Calculated properties

Crystal & Symmetry & System & measured & Theory & Calculated electronic band gap [eV] \\
\hline
TlYSe2 & R-3m & - & - & GGA-PBEsol & 0.94 \\
ordered Hf₀.₅Zr₀.₅N & P4/mmm, no. 123 & - & - & GGA-PBE & 0.00 \\
WC-type ZrTe & - & uniaxial strain ∥ [0001]: -1.2% & - & GGA-PBEsol & 0.00 \\
rock-salt SrSe & Fm-3m & - & optical gap = 3.73 eV (NaCl type, 300 K, absorption edge) & HSE06 hybrid DFT & 3.04 \\
InGaAlN3 & P3m1 & - & - & LAK & 1.42 \\
In₂GaN₃ & P3̄m1, no. 164 & - & - & r2SCAN meta-GGA & 0.91 \\
cubic CsCdCl3 & Pm-3m & at 1 GPa & CsCdCl3 (P63/mmc) at ambient pressure: optical gap = 4.75 eV (optical absorption) & r2SCAN meta-GGA & 2.50 \\
AlAs & - & uniaxial strain ∥ [111]: -1% & unstrained AlAs (F-43m): band gap = 2.16 eV (298 K) & GLLB-SC & 2.39 \\
Mg3Sb2 & P-3m1 & - & band gap = 0.82 eV (hexagonal) & GW (G0W0@PBE) & 0.56 \\
rutile ZnF₂ & - & pressure: 12 GPa & ZnF2 (P42/mnm) at ambient pressure: band gap = 7.0 eV & GGA-PBEsol & 3.45 \\
hexagonal Li₃Sb & P6₃/mmc, no. 194 & - & band gap = 1.0 eV (α, Na3As type, thermal gap, approximate) & GW (G0W0@PBEsol) & 1.11 \\
BeTe & F4̄3m, no. 216 & +0.8% (001) biaxial strain & unstrained BeTe (zinc blende, F-43m): band gap = 2.8 eV (300 K, indirect, optical reflection) & GW (G0W0@PBE) & 2.67 \\
KZnSb & P6̄m2, no. 187 & - & - & GGA-PBEsol & 0.48 \\
ordered Sc₀.₂₅In₀.₂₅Al₀.₅N & R3m, no. 160 & - & - & GGA-PBE & 1.60 \\
Zr₃Sn & Pm3̄n, no. 223 & constrained to the Nb₃Sn lattice & unstrained Zr3Sn (A15, Pm-3n): band gap = 0 eV (a metal, no gap) & GGA-PBE & 0.00 \\
NiCoSi₂ & P4/mmm, no. 123 & - & - & DFT-LDA & 0.00 \\